DFT results

crystal	symmetry	case	measured	method	remark	result
trigonal BeZnSe₂	P3m1	-	-	PET-MAD-S 1.6 (machine-learned potential)	-	energy of formation -0.86 eV/atom
orthorhombic CaMnBiBr	Pmm2	-	-	DFT-LDA	not the ground state	mean Fermi velocity 1.950 10⁵ m/s; largest spin moment on one atom 4.749 μB
orthorhombic RuAgCuIn	Pmmm	-	-	vdW-DF-cx	-	volume 15.5 Å³/atom
zinc-blende CuCl	F-43m	-0.75% biaxial strain in the (110) plane	unstrained CuCl (F-43m): volume 19.90 Å³/atom (diffraction)	PBE+D3(BJ)	-	volume 19.1 Å³/atom
orthorhombic Pb₃CdSeTe₃	Amm2	+2.4% shear strain between [010] and [100]	-	DFT (PBEsol)	-	mean electron mass 0.21 m_e
rhombohedral Li₂TiMoO₆	R3	+3% biaxial strain in the (11-20) plane	-	PET-OMAD-S+D3(BJ) (machine-learned potential)	-	energy relative to the unstrained cell 12.61 meV/atom; mean in-plane stress, positive in tension 6.540 GPa
Fe2MnPt3Ni2	Pmmm	-	-	DFT (PBEsol)	-	density of states within about 0.2 eV of the Fermi level 0.833 states/eV per atom; spin polarisation near the Fermi level -38.23 %; largest spin moment on one atom 3.259 μB
orthorhombic MgY₂NiAu	Cmmm	-	-	revPBE	-	volume 22.5 Å³/atom
rhombohedral ordered In₀.₇₅Ga₀.₂₅Sb	R3m	-	-	PET-OMAD-S (machine-learned potential)	-	elastic constant C44 18.57 GPa; Poisson's ratio (Hill average) 0.286; Vickers hardness (empirical estimate) 3.174 GPa; longitudinal speed of sound in a polycrystal 3.523 km/s; transverse speed of sound in a polycrystal 1.928 km/s; elastic Debye temperature 199.4 K
rhombohedral SnHg₄SeTe₄	R3m	-	-	PET-OMAD-S (machine-learned potential)	-	volume 26.7 Å³/atom
Sr2ZrTiO6	Amm2	on the lattice of Ba2ZrTiO6	-	mBJ	-	calculated smallest direct gap 4.037 eV
Ti	Fm-3m	-	Ti (P63/mmc): Young's modulus 120 GPa (polycrystal, 99.4 wt.% purity); Ti (α (hcp), P63/mmc): shear modulus 42 GPa (polycrystal, 298 K)	GFN1-xTB (tight binding)	-	shear modulus (Hill average) 60.70 GPa; Young's modulus (Hill average) 160.7 GPa; elastic constant C11 220.3 GPa; elastic constant C12 117.6 GPa; elastic constant C44 67.86 GPa
trigonal Mg₂ZnO₃	P-3m1	-	-	DFT (r2SCAN)	doubtful	hole mass (harmonic mean over directions) 1.949 m_e
orthorhombic Pb₂ZrSnO₆	Amm2	-2% biaxial strain in the (100) plane	-	DFT (r2SCAN)	doubtful	mean electron mass 0.36 m_e
monoclinic CaMnSSe	Cm	-1.6% uniaxial strain along [100]	-	DFT (PBEsol)	-	lattice constant a 6.660 Å; lattice constant b 3.898 Å; lattice constant c 6.692 Å; density 4.184 g/cm³; mean distance to the nearest neighbour 2.662 Å; shortest distance from Se to its first shell of neighbours 2.675 Å
hcp elemental ruthenium	P6₃/mmc	-1% biaxial strain in the (0001) plane	-	GFN1-xTB (tight binding)	without LO-TO splitting	top optical phonon 198 cm-1
orthorhombic In₂GaP₃	Imm2	-	-	RPBE+D3	doubtful: it includes the strain energy of another functional's geometry	energy of formation -0.31 eV/atom
ZnO	P42/mnm	+3% biaxial strain in the (001) plane, other dimensions held	unstrained ZnO (phase not stated): band gap 3.2 eV (probably optical gap)	HSE06@PBE	-	calculated band gap 2.42 eV
tetragonal In₅Bi₃	I4/mcm	-2% uniaxial strain along [110]	unstrained In5Bi3 (tetragonal, I4/mcm): a = 8.544, c = 12.68 Å	DFT-LDA	-	lattice constant a 8.199 Å; lattice constant c 12.81 Å; density 9.267 g/cm³; mean distance to the nearest neighbour 3.152 Å; shortest distance from Bi to its first shell of neighbours 3.084 Å; longest distance from Bi to its first shell of neighbours 3.540 Å
cubic ZnInGe	F-43m	-	-	DFT (r2SCAN)	-	energy of formation 0.20 eV/atom
Zr10SiAsSb6	P-31m	-	-	SevenNet-0 (machine-learned potential)	-	volume 21.4 Å³/atom
orthorhombic Ta₂SiS	Amm2	-	-	DFT (PBEsol)	-	density of states within about 0.4 eV of the Fermi level 0.598 states/eV per atom
Co4NiSi10	C2/m	-	-	PET-OMat-S (machine-learned potential)	without LO-TO splitting	top optical phonon 382 cm-1
AlB2-type titanium diboride	P6/mmm	-1% biaxial strain in the (11-20) plane	unstrained TiB2 (P6/mmm): volume 8.55 Å³/atom (diffraction)	DFT (PBEsol)	-	volume 8.2 Å³/atom